Simulation summary

Ta3NbC4 (space group Pm-3m), Hf substituting for Nb, 1 in 4 by DFT (PBE) => electronic density of states near the Fermi level (within about 0.4 eV) 0.330 states/eV per atom
tetragonal Ni2B (space group I4/mcm, tetragonal) by DFT (r2SCAN) => electronic density of states near the Fermi level (within about 0.4 eV) 0.587 states/eV per atom
trigonal HfNbSnS6 (space group P3m1, trigonal), neutral S vacancy (VS) (site 1 of 6), 36-atom cell by DFT (r2SCAN) => electronic density of states near the Fermi level (within about 0.4 eV) 0.246 states/eV per atom
R8 Ge (space group R-3) by DFT (PBE) => electronic density of states near the Fermi level (within about 0.4 eV) 0.159 states/eV per atom
NbMoSSe3 (space group P3m1), Br substituting for Se (site 1 of 3), 1 in 12 by optB88-vdW => electronic density of states near the Fermi level (within about 0.4 eV) 0.503 states/eV per atom
monoclinic Ag3Cu3Sn2 (space group Pm, monoclinic) by PBE+D3 => electronic density of states near the Fermi level (within about 0.4 eV) 0.241 states/eV per atom
orthorhombic Fe3PdPt3Ni5 (space group Pmmm, orthorhombic), Cu substitutional on Ni (CuNi) (site 1 of 3), 20% Cu by PW91 => electronic density of states near the Fermi level (within about 0.4 eV) 0.928 states/eV per atom, spin polarisation of the electronic states near the Fermi level -51.22 %, net μ_spin per cell 12.89 Bohr magnetons, largest on-site spin moment 3.048 Bohr magnetons
orthorhombic Pt3Ag (space group Cmmm, orthorhombic), under +0.5% of biaxial strain in the (110) plane by r2SCAN+SOC => electronic density of states near the Fermi level (within about 0.4 eV) 0.845 states/eV per atom
orthorhombic PtNiGe2 (space group Pmn21, orthorhombic), (100)-oriented surface, 3.6 Å film by DFT (PBEsol) => electronic density of states near the Fermi level (within about 0.4 eV) 0.479 states/eV per atom
orthorhombic Sc2ZrAs2Se2 (space group Pmmm, orthorhombic), neutral antisite Sc on the Se sublattice (ScSe) (next to 2 Sc and 2 Zr), 28-atom cell by DFT-LDA => electronic density of states near the Fermi level (within about 0.4 eV) 0.329 states/eV per atom
tetragonal PdPb2 (space group I4/mcm, tetragonal), Pt substitutional on Pd (PtPd), 12.5% Pt by SCAN => electronic density of states near the Fermi level (within about 0.4 eV) 0.445 states/eV per atom
CsCl-type YIn by DFT (PBEsol) => electronic density of states near the Fermi level (within about 0.4 eV) 0.582 states/eV per atom, G_VRH 23.55 GPa, Young's modulus E in the Hill approximation 62.91 GPa, second-order elastic constant C11 72.52 GPa, second-order elastic constant C12 59.48 GPa, second-order elastic constant C44 51.34 GPa
hexagonal AuAg4In3 (space group P-6m2, hexagonal), Mg substitutional on In (MgIn) (next to 12 In), 1 in 12 by DFT (PBE) (remark: doubtful) => electronic density of states near the Fermi level (within about 0.4 eV) 0.297 states/eV per atom
hexagonal NbMoS4 (space group P-6m2, hexagonal), neutral antisite S on the Nb sublattice (SNb), under +3% of biaxial strain in the (0001) plane, 24-atom cell by rVV10 => electronic density of states near the Fermi level (within about 0.4 eV) 0.218 states/eV per atom
brunogeierite (GeFe2O4) by DFT (r2SCAN) => electronic density of states near the Fermi level (within about 0.4 eV) 0.381 states/eV per atom, spin polarisation of the electronic states near the Fermi level -98.49 %, largest on-site spin moment 3.631 Bohr magnetons [expt.: ordered moment = 4.05 μB (for Fe, the largest amplitude of a modulated moment, at 1.8 K, by neutron diffraction, on a powder)]
hexagonal NbWS2Se2 (space group P-6m2, hexagonal), neutral antisite S on the Se sublattice (SSe), 24-atom cell by DFT (PBEsol) => electronic density of states near the Fermi level (within about 0.4 eV) 0.389 states/eV per atom
hexagonal CaGaGe (space group P63/mmc, hexagonal), As substitutional on Ge (AsGe), 1 in 12 by DFT (PBEsol) => electronic density of states near the Fermi level (within about 0.4 eV) 0.243 states/eV per atom
CuBiOTe (space group P4/nmm) by DFT (r2SCAN) => electronic density of states near the Fermi level (within about 0.4 eV) 0.075 states/eV per atom
hexagonal Ta5Si3, neutral Si vacancy (VSi), 32-atom cell by DFT (r2SCAN) => electronic density of states near the Fermi level (within about 0.4 eV) 0.562 states/eV per atom
ZnNi3O4 (space group Pm-3m) by LDA (VWN) (remark: not the ground state) => electronic density of states near the Fermi level (within about 0.4 eV) 0.731 states/eV per atom, largest on-site spin moment 0.000 Bohr magnetons
monoclinic MgCu5S6 (space group Cm, monoclinic), Al substitutional on Cu (AlCu) (site 1 of 5), 10% Al by DFT (r2SCAN) => electronic density of states near the Fermi level (within about 0.4 eV) 0.675 states/eV per atom
tetragonal HfZrN2 (space group P4/mmm, tetragonal), Pb substitutional on Zr (PbZr), under +1% of biaxial strain in the (001) plane, 25% Pb by DFT (r2SCAN) => electronic density of states near the Fermi level (within about 0.4 eV) 0.286 states/eV per atom
GaB3N2P2 (space group Cm) by DFT (PBE) => electronic density of states near the Fermi level (within about 0.4 eV) 0.092 states/eV per atom
orthorhombic SnPtTe4 (space group Imma, orthorhombic) by DFT (r2SCAN) => electronic density of states near the Fermi level (within about 0.4 eV) 0.372 states/eV per atom
Hf2S2SeTe (space group P3m1), Zr substituting for Hf (6-fold site), 1 in 8 by r2SCAN+D3(BJ) => electronic density of states near the Fermi level (within about 0.4 eV) 0.170 states/eV per atom
body-centered tetragonal In, substitutional Pb impurity (PbIn), 1 in 27 by DFT (r2SCAN) (remark: doubtful) => electronic density of states near the Fermi level (within about 0.4 eV) 0.403 states/eV per atom
rhombohedral SnSiGe2 (space group R3m, rhombohedral), In substitutional on Si (InSi), 1 in 7 by optB86b-vdW (remark: doubtful) => electronic density of states near the Fermi level (within about 0.4 eV) 0.137 states/eV per atom
orthorhombic HfZrSi2 (space group Pmc21, orthorhombic), W substitutional on Hf (WHf), 12.5% W by DFT (PBEsol) => electronic density of states near the Fermi level (within about 0.4 eV) 0.328 states/eV per atom
rock-salt TiC (space group Fm-3m), Mo substituting for Ti, 1 in 16 by revTPSS => electronic density of states near the Fermi level (within about 0.4 eV) 0.224 states/eV per atom
trigonal TaMoS3Se (space group P3m1, trigonal) by RPBE => electronic density of states near the Fermi level (within about 0.4 eV) 0.350 states/eV per atom
GaB5N5P (space group P3m1), neutral B vacancy (site 2 of 5), 48-atom cell by DFT (PBE) (remark: doubtful) => electronic density of states near the Fermi level (within about 0.4 eV) 0.077 states/eV per atom
Zr3ScB2C4 (space group Amm2) by DFT (PBEsol) => electronic density of states near the Fermi level (within about 0.4 eV) 0.268 states/eV per atom, excess enthalpy over a mechanical mixture of I4/mmm Sc2BC2 and I4/mmm Zr2BC2 -20.05 meV/atom